Simulation summary

ScAgSe<sub>2</sub> (No. 156), constrained to the ScAgS<sub>2</sub> lattice | DFT-r2SCAN | computed minimum direct energy gap 1.667 eV
Lu<sub>2</sub>C<sub>3</sub>N<sub>6</sub> (No. 167) | RS-DDH | computed minimum direct energy gap 6.423 eV
SnGe<sub>5</sub> (No. 115) | HISS (remark: doubtful) | computed minimum direct energy gap 0.668 eV
KNa2Au3SbP (R3m), -1.6% biaxial strain in the (0001) plane | MVS | computed minimum direct energy gap 0.664 eV
Li<sub>2</sub>MgCdP<sub>2</sub> (No. 115) | DFT-HSE06 | computed minimum direct energy gap 2.261 eV
BaSr<sub>2</sub>Hf<sub>3</sub>O<sub>9</sub> (No. 123) | DFT-HSE06 | computed minimum direct energy gap 5.545 eV
Si<sub>4</sub>S<sub>7</sub>O (No. 1) | DFT-r2SCAN | computed minimum direct energy gap 3.306 eV
Ga<sub>2</sub>Al<sub>5</sub>As<sub>5</sub>Sb<sub>2</sub> (No. 160) | optB88-vdW | computed minimum direct energy gap 0.371 eV
B20 RuGe, +1.5% (111) biaxial strain | B3PW91 (remark: doubtful) | computed minimum direct energy gap 1.074 eV; vs measured: unstrained RuGe (B20 cubic, P213): band gap 0.15 eV (ceramic, electrical resistivity)
Ba<sub>2</sub>TiSnO<sub>6</sub> (No. 225), at 6 GPa | DFT-HSE06 | computed minimum direct energy gap 4.944 eV
Mg<sub>2</sub>SrWO<sub>6</sub> (No. 12) | DD-RSH-CAM+SOC | computed minimum direct energy gap 6.259 eV
Ga<sub>4</sub>NAs<sub>2</sub>Sb (No. 121), at 0.5 GPa | DFT-HSE06 | computed minimum direct energy gap 1.031 eV
PbBrI (R-3m), at 2 GPa | LDA (VWN) | computed minimum direct energy gap 1.774 eV
Cd<sub>2</sub>Mg<sub>2</sub>SSe<sub>3</sub> (No. 156) | M05-2X | computed minimum direct energy gap 4.537 eV
CuAuZnGeSe<sub>4</sub> (No. 82), constrained to the CuAuZnGeS<sub>4</sub> lattice | DFT-HSE06 | computed minimum direct energy gap 1.182 eV
Cd<sub>2</sub>Al<sub>2</sub>O<sub>5</sub> (No. 46), constrained to the Ca<sub>2</sub>Al<sub>2</sub>O<sub>5</sub> lattice | r2SCAN+D3(BJ) | computed minimum direct energy gap 1.490 eV